Simulation summary

rhombohedral FeCoSi4 (iron cobalt silicide) (R-3m) (under an applied pressure of 10 GPa) was studied in r2SCAN, where its density of states N(E) averaged over approximately EF ± 0.2 eV equals 0.527 states/eV per atom.
Within LDA, trigonal WMoN2 (tungsten molybdenum nitride) (P3m1) is found to have a density of states N(E) averaged over approximately EF ± 0.2 eV of 0.647 states/eV per atom.
Within rSCAN, AlB2-type niobium diboride is found to have a density of states N(E) averaged over approximately EF ± 0.2 eV of 0.328 states/eV per atom and an average Fermi velocity of 8.422 10⁵ m/s.
monoclinic Ti-Nb-Al compound TiNbAl6 (C2/m) ((100) plane strained biaxially by -1.2%) was studied in PBEsol, where its density of states N(E) averaged over approximately EF ± 0.2 eV equals 0.311 states/eV per atom, its energy relative to the unstrained structure equals 4.619 meV atom⁻¹ and its mean in-plane stress σ∥ (positive = tensile) equals -3.881 GPa.
monoclinic Ta-W-Ag compound TaW3Ag (Cm) was studied in PBE, where its density of states N(E) averaged over approximately EF ± 0.2 eV equals 0.648 states/eV per atom.
Within WC, A15 Ta3Au (Pm-3n) (+0.75% biaxial strain in the (001) plane) is found to have a density of states N(E) averaged over approximately EF ± 0.2 eV of 1.402 states/eV per atom.
trigonal Mn2SeTe3Zn2 (P3m1) was studied in PBE, where its density of states N(E) averaged over approximately EF ± 0.2 eV equals 0.375 states/eV per atom, its spin polarisation in the vicinity of the Fermi level equals -5.04 % and its maximum local spin moment equals 4.200 μB.
Experimentally, unstrained Co3S2Sn2 (rhombohedral shandite, R-3m) has an ordered moment of 0.3 μB (for Co, earlier transport measurements as cited). Within PBEsol, shandite Co3S2Sn2 ((11-20) plane strained biaxially by -3%) is found to have a density of states N(E) averaged over approximately EF ± 0.2 eV of 0.481 states/eV per atom, a spin polarisation in the vicinity of the Fermi level of 23.44 %, a maximum local spin moment of 0.339 μB, an energy relative to the unstrained structure of 21.33 meV atom⁻¹ and a mean in-plane stress σ∥ (positive = tensile) of -7.663 GPa.